Calculations on AlZrSr2O6 (Fm-3m) with rMS-RPBEl yield an electronic DOS in a window of about ±0.2 eV centered on the Fermi energy of 0.462 states/eV per atom.

With r²SCAN, we obtain for GaPdSrBa (R3m) an electronic DOS in a window of about ±0.2 eV centered on the Fermi energy of 1.010 states/eV per atom and an average electron speed at the Fermi level of 3.141 10⁵ m/s.

Calculations on FePtNi (I4mm) with HSE06 (remark: doubtful: it relaxed to a cell whose proportions differ from the given one's by over 8%) yield an electronic DOS in a window of about ±0.2 eV centered on the Fermi energy of 0.268 states/eV per atom, a DOS spin polarization near E_F of -30.26 % and a maximum local spin moment of 3.535 Bohr magnetons.

With LDA, we obtain for HgBeGe2As4 (I-42m) an electronic DOS in a window of about ±0.2 eV centered on the Fermi energy of 0.083 states/eV per atom.

With r²SCAN, we obtain for CuNiTe (P4/nmm) an electronic DOS in a window of about ±0.2 eV centered on the Fermi energy of 0.469 states/eV per atom, a polarization-averaged intraband plasma energy of 4.466 eV, an in-plane Drude plasma frequency of 4.701 eV, a c-axis unscreened plasma energy of 3.954 eV, a direction-averaged ρλ of 12.96 10⁻¹⁶ Ω m² and a ρ_0λ within the basal plane of 11.81 10⁻¹⁶ Ω m².

Calculations on Y4SiGeS2 (I-4m2) with SCAN+rVV10 (remark: doubtful: the average over energy may be far from the value at the Fermi level itself, and can even change the other way) yield an electronic DOS in a window of about ±0.2 eV centered on the Fermi energy of 0.167 states/eV per atom.

With vdW-DF-cx, we obtain for ZnAuY2 (Pm) an electronic DOS in a window of about ±0.2 eV centered on the Fermi energy of 0.826 states/eV per atom and an average electron speed at the Fermi level of 2.730 10⁵ m/s.

Calculations on Mn2Ge (P63/mmc) (-0.5% biaxial strain in the (0001) plane) with r2SCAN+SOC yield an electronic DOS in a window of about ±0.2 eV centered on the Fermi energy of 0.471 states/eV per atom, a maximum local spin moment of 3.383 Bohr magnetons and a maximum absolute local orbital moment of 0.014 Bohr magnetons.

Calculations on Pd3Pt (I4/mmm) (on the lattice of Rh3Pt) with LDA yield an electronic DOS in a window of about ±0.2 eV centered on the Fermi energy of 1.837 states/eV per atom and an average electron speed at the Fermi level of 2.998 10⁵ m/s.

With r²SCAN, we obtain for AlGaNiCu (P4mm) (keeping the PdNiGaAl lattice) an electronic DOS in a window of about ±0.2 eV centered on the Fermi energy of 0.231 states/eV per atom, an average electron speed at the Fermi level of 8.886 10⁵ m/s, a polarization-averaged intraband plasma energy of 6.691 eV, an in-plane Drude plasma frequency of 7.020 eV, a c-axis unscreened plasma energy of 5.979 eV and a direction-averaged ρλ of 10.97 10⁻¹⁶ Ω m².

Calculations on ZnAuZrHf (P4mm) with LDA yield an electronic DOS in a window of about ±0.2 eV centered on the Fermi energy of 0.916 states/eV per atom and an average electron speed at the Fermi level of 2.532 10⁵ m/s.

With LDA, we obtain for 1T-tantalum diselenide (+1% uniaxial strain parallel to [1-100]) an electronic DOS in a window of about ±0.2 eV centered on the Fermi energy of 0.479 states/eV per atom, an average electron speed at the Fermi level of 5.811 10⁵ m/s, a strain energy per atom of 0.868 meV/atom and a stress along the uniaxial loading direction (positive for tension) of 1.410 GPa.

Calculations on Ga2Ag2LaSr (P-3m1) with vdW-DF-cx yield an electronic DOS in a window of about ±0.2 eV centered on the Fermi energy of 0.804 states/eV per atom.

Calculations on Pd3V2Nb (P4/mmm) with SCAN yield an electronic DOS in a window of about ±0.2 eV centered on the Fermi energy of 0.802 states/eV per atom.

Calculations on Ga3RuAl2 (R-3m) (keeping the Mg2RuGa3 lattice) with HSE06 yield an electronic DOS in a window of about ±0.2 eV centered on the Fermi energy of 0.429 states/eV per atom.

With LDA+SOC, we obtain for 3R-NbS2 (R3m) an electronic DOS in a window of about ±0.2 eV centered on the Fermi energy of 0.939 states/eV per atom and an average electron speed at the Fermi level of 2.279 10⁵ m/s.

Calculations on Cd3Pt2 (P-3m1) with GGA-PBEsol yield an electronic DOS in a window of about ±0.2 eV centered on the Fermi energy of 0.381 states/eV per atom, a Hill shear modulus of 27.81 GPa, a Hill-averaged Young's modulus of 77.47 GPa, a C11 of 155.9 GPa, a C12 of 112.4 GPa and a C13 of 78.14 GPa.

Calculations on ordered Ta0.5Nb0.5Mo (P4/mmm) with GGA-PBEsol yield an electronic DOS in a window of about ±0.2 eV centered on the Fermi energy of 0.594 states/eV per atom, an average electron speed at the Fermi level of 7.393 10⁵ m/s, a Hill shear modulus of 92.32 GPa, a Hill-averaged Young's modulus of 245.8 GPa, a C11 of 413.8 GPa and a C12 of 158.2 GPa.

Calculations on SnInCu2Pt2 (I4mm) with r²SCAN yield an electronic DOS in a window of about ±0.2 eV centered on the Fermi energy of 0.335 states/eV per atom.

Calculations on TaHf2Se4Te2 (P3m1) (-1% uniaxial strain parallel to [1-100]) with v2-sregTM yield an electronic DOS in a window of about ±0.2 eV centered on the Fermi energy of 0.376 states/eV per atom.

Calculations on In3AlAs3Bi (R3m) with HSE06 yield an electronic DOS in a window of about ±0.2 eV centered on the Fermi energy of 0.035 states/eV per atom.

Calculations on PtNi (R-3m) with AM05 yield an electronic DOS in a window of about ±0.2 eV centered on the Fermi energy of 1.536 states/eV per atom, an average electron speed at the Fermi level of 3.282 10⁵ m/s, a DOS spin polarization near E_F of -69.41 % and a maximum local spin moment of 0.843 Bohr magnetons. Measurements on Ni0.5Pt0.5 (alloy, Fm-3m) find an ordered moment of 0.28 μB (for Ni, magnetic diffuse neutron scattering).

With BEEF-vdW, we obtain for ScPdAg (I4mm) an electronic DOS in a window of about ±0.2 eV centered on the Fermi energy of 0.606 states/eV per atom and an average electron speed at the Fermi level of 4.149 10⁵ m/s.

Calculations on MnCd4SeTe4 (R3m) with GGA-PBEsol (remark: not the ground state) yield an electronic DOS in a window of about ±0.2 eV centered on the Fermi energy of 0.020 states/eV per atom, a DOS spin polarization near E_F of 60.94 % and a maximum local spin moment of 4.361 Bohr magnetons.

Calculations on Ta2Zr2CN (P2/m) with LDA yield an electronic DOS in a window of about ±0.2 eV centered on the Fermi energy of 0.553 states/eV per atom.

Calculations on Zn2PtGe (P63/mmc) with GGA-PBEsol yield an electronic DOS in a window of about ±0.2 eV centered on the Fermi energy of 0.168 states/eV per atom, a Hill shear modulus of 29.83 GPa, a Hill-averaged Young's modulus of 83.23 GPa, a C11 of 198.0 GPa, a C12 of 166.8 GPa and a C13 of 54.42 GPa.

Calculations on NbNi2Mg (P4/mmm) with r²SCAN yield an electronic DOS in a window of about ±0.2 eV centered on the Fermi energy of 0.587 states/eV per atom, an average electron speed at the Fermi level of 3.809 10⁵ m/s, a polarization-averaged intraband plasma energy of 4.445 eV, an in-plane Drude plasma frequency of 4.588 eV, a c-axis unscreened plasma energy of 4.144 eV and a direction-averaged ρλ of 12.63 10⁻¹⁶ Ω m².

With r²SCAN, we obtain for Mo3Ta5 (Cmmm) an electronic DOS in a window of about ±0.2 eV centered on the Fermi energy of 0.826 states/eV per atom.

Calculations on MnCoNiTl (F-43m) with LDA yield an electronic DOS in a window of about ±0.2 eV centered on the Fermi energy of 0.678 states/eV per atom, an average electron speed at the Fermi level of 3.604 10⁵ m/s, a DOS spin polarization near E_F of -26.90 % and a maximum local spin moment of 3.191 Bohr magnetons.

Calculations on D03 GaFe3 with rMS-RPBEl yield an electronic DOS in a window of about ±0.2 eV centered on the Fermi energy of 1.056 states/eV per atom, an average electron speed at the Fermi level of 2.604 10⁵ m/s, a DOS spin polarization near E_F of -59.37 % and a maximum local spin moment of 2.410 Bohr magnetons. Measurements on GaFe3 (Fm-3m) find an ordered moment of 2.18 μB (for Fe, 298 K, site D).

With HSE06, we obtain for PdZnAgCu (P4mm) (remark: doubtful: it relaxed to a cell whose proportions differ from the given one's by over 8%) an electronic DOS in a window of about ±0.2 eV centered on the Fermi energy of 0.259 states/eV per atom, an average electron speed at the Fermi level of 9.822 10⁵ m/s, a C11 of 108.3 GPa, a C12 of 114.2 GPa, a C13 of 109.1 GPa and a C33 of 135.0 GPa.

With r²SCAN, we obtain for TaP2 (Immm) an electronic DOS in a window of about ±0.2 eV centered on the Fermi energy of 0.121 states/eV per atom, a polarization-averaged intraband plasma energy of 1.895 eV and a direction-averaged ρλ of 68.12 10⁻¹⁶ Ω m².